Computed values

| crystal | symmetry | system | functional | remark | result | lab value |
|---|---|---|---|---|---|---|
| ordered PtSe0.25S0.75 | P-4m2 | - | r2SCAN+rVV10 | - | ΔEf -0.46 eV atom⁻¹ | - |
| Ba24Sc23O56(AsO4) | Pm | - | r2SCAN | - | V/N 15.7 Å^3/atom | - |
| tantalum phosphide TaP | I41md | (001) face | r2SCAN | on the Ta side of (001), nearest to Ta | NH3 dissociation barrier relative to the adsorbed molecule at the r2SCAN level 0.46 eV; transition-state energy ETS for dissociative adsorption of NH3 (r²SCAN) -1.02 eV; r2SCAN energy of NH3 fragments coadsorbed on neighboring sites -3.08 eV | - |
| spinel Lu2CdS4 | - | - | r2SCAN | - | computed minimum direct band gap 1.56 eV | band gap = 2.5 eV (powder, 300 K, optical) |
| Yb-Ag-Sn compound YbAgSn | P-6m2 | - | r2SCAN+rVV10 | - | V/N 23.3 Å^3/atom | volume = 24.03 Å³/atom (diffraction) |
| Nb-Sn compound Nb5Sn | P-3m1 | (0001) face | r2SCAN | - | work function Φ 4.48 eV | - |
| yttrium bismuth ruthenium oxide YBiRu2O7 | Imma | - | r2SCAN | - | magnetic moment 0.00 μ_B/atom | - |
| YNiO3 | Pnma | (121) surface | r2SCAN | on (121), next to Ni and O | r2SCAN energy of H2 fragments coadsorbed on neighboring sites -1.72 eV | - |
| yttrium germanide Y5Ge3 | P63/mcm | (11-22) face | r2SCAN+rVV10 | - | surface energy 1.39 J/m² | - |
| CrSiS3 | R-3 | - | r2SCAN+rVV10 | - | maximum magnetic moment on an individual atom 2.76 μ_B; volume magnetization μ0M 0.00 T; energy by which FM order is favored over the best competing order -32 meV per magnetic atom | - |
| tantalum molybdenum sulfide Ta4MoS10 | Cm | - | r2SCAN+rVV10 | the magnetic order is undecided | magnetic moment 0.13 μ_B/atom | - |
| scandium indium sulfide Sc2In2S | R-3m | (10-11) face | r2SCAN | - | work function Φ 3.28 eV | - |
| Al2Te3 | R-3c | - | r2SCAN+rVV10 | - | shear modulus 29 GPa; Young's modulus of elasticity 76 GPa | - |
| Ag4Sn3Se8 | P4132 | - | HSE06 | - | computed minimum direct band gap 0.14 eV | - |
| Ti3GeN | Cmcm | (150) face | r2SCAN | - | surface energy 2.10 J/m² | - |
| niobium selenide Nb2Se | C2/m | (001) face, slab: large | r2SCAN | - | r2SCAN-calculated hydrogen adsorption energy ΔE_H -0.30 eV | - |
| hafnium niobium nitride Hf4NbN4 | I4/m | - | r2SCAN | - | density 12.67 g/cc; energy above the convex hull of competing phases 49 meV per atom; E_coh 7.33 eV atom⁻¹; density of states at the Fermi level 0.31 per eV per atom | - |
| MgHgSeS | R3m | Ag on Mg's site | the study of a defect (r2SCAN+rVV10, against HSE06's band edges) | - | mid-gap defect formation energy in the most favourable chemical-potential limit -0.07 eV | - |
| Lu3Si4 | Immm | - | r2SCAN | - | density 8.00 g/cc; energy above the convex hull of competing phases 16 meV per atom; E_coh 5.23 eV atom⁻¹; density of states at the Fermi level 0.27 per eV per atom | - |
| cerium platinum silicide CePtSi2 | Cmcm | (110) face | r2SCAN | - | work function Φ 3.02 eV | - |
| Gd15Bi16ScO48 | R3 | - | r2SCAN | - | ΔEf -2.45 eV atom⁻¹ | - |
| Nb-Co-Al compound NbCo2Al4 | R-3m | - | r2SCAN | - | density 5.37 g/cc; energy above the convex hull of competing phases 177 meV per atom; E_coh 4.65 eV atom⁻¹; density of states at the Fermi level 0.33 per eV per atom | - |
| Sc2NS | R-3m | - | r2SCAN | - | shear modulus 105 GPa; Young's modulus of elasticity 255 GPa | - |
| scandium nickel telluride Sc4NiTe | Pnma | - | r2SCAN+rVV10 | - | shear modulus 37 GPa; Young's modulus of elasticity 95 GPa | - |
| MnP-type PdGe | Pnma | - | r2SCAN | - | magnetic moment 0.00 μ_B/atom | - |
| calcium gallium silicide Ca2Ga3Si | Pmm2 | - | r2SCAN | - | B0 58 GPa | - |
| sodium zinc selenide Na2ZnSe2 | Ibam | - | a fit to the RPA's screening (on r2SCAN's bands) | - | range-separation parameter 1.13 Å⁻¹ | - |
| silver iodide AgI | F-43m | - | r2SCAN | - | density 5.48 g/cc; energy above the convex hull of competing phases -81 meV per atom; E_coh 2.37 eV atom⁻¹ | density = 5.67 g/cm³ (miersite, calculated from X-ray cell); AgI (phase not stated): cohesive energy = 109 kcal/mol (four-coordinate structure) |
| minium (Pb3O4) | - | - | G0W0 from r2SCAN (with r2SCAN's spin-orbit coupling added) | - | computed difference between the direct and fundamental band gaps (G0W0+SOC) 0.06 eV | - |
| nickel carbide Ni32C | Pm-3m | treated as non-magnetic | r2SCAN | - | density 9.23 g/cc; E_coh 4.62 eV atom⁻¹; density of states at the Fermi level 2.849 per eV per atom | - |
| sodium bismuth telluride NaBiTe2 | R-3m | - | r2SCAN+rVV10 | - | ΔEf -0.64 eV atom⁻¹ | - |
| platinum cadmium arsenide Pt5CdAs | P4/mmm | - | r2SCAN | - | V/N 16.4 Å^3/atom | - |